| formula | space group | system | functional | volume per atom [Å³ per atom] | experiment |
|---|---|---|---|---|---|
| orthorhombic LuSc₂F₉ | Cmmm | - | PBEsol | 17.3 | - |
| SiO2 | P41212 | at 4 GPa | rigid-ion Morse (force field) | 11.7 | SiO2 (P41212) at ambient pressure: volume = 14.11 Å³/atom (10 K, diffraction) |
| MoCu | P4/mmm | - | r2SCAN | 13.6 | - |
| Hf3N2O3 | Cmcm | +2.25% uniaxial strain along [001] | r2SCAN | 14.0 | - |
| Cd5BeSe6 | P-3m1 | - | PBEsol | 20.9 | - |
| monoclinic TaNb₃W₄Mo₄ | Cm | uniaxial [100] strain of +3% | PBE | 16.8 | - |
| hexagonal WO3 | P6/mmm | at 1.5 GPa | PBEsol | 15.0 | WO3 (P6/mmm) at ambient pressure: volume = 14.99 Å³/atom (diffraction) |
| orthorhombic HfZrW₂Mo₂ | Imm2 | - | PBE | 18.5 | - |
| HfZrCN | Cm | - | LDA | 11.8 | - |
| tetragonal BaLi₂Se₂ | I4/mmm | - | r2SCAN | 23.4 | - |
| TaSiC2 | Pm | -0.75% uniaxial strain along [001] | PBE | 12.4 | - |
| InGaN2 | Cm | - | PET-OMat-S (machine-learned potential) | 13.8 | - |
| hexagonal Na₂LiSbO₄ | P6̄m2 | - | PBE | 13.5 | - |
| tetragonal Nb₂S₅ | I4/mmm | under 2 GPa | GFN1-xTB (tight binding) | 31.2 | - |
| rhombohedral TiBiFe₂O₆ | R3 | under biaxial strain of +2% in the (0001) plane | PBEsol | 11.4 | - |
| rhombohedral CrTiCN | R3m | - | SevenNet-l3i5 (machine-learned potential) | 9.4 | - |